Computed values

PET-MAD-S 1.6 (machine-learned potential) run on bcc molybdenum finished: average volume per atom = 15.8 Å^3/atom; vs observed: volume 15.58 Å³/atom (diffraction)
PBEsol run on ordered ZnS0.6Se0.4 (100) surface (space group C2), 17.3 Å film finished: surface energy = 0.90 J/m^2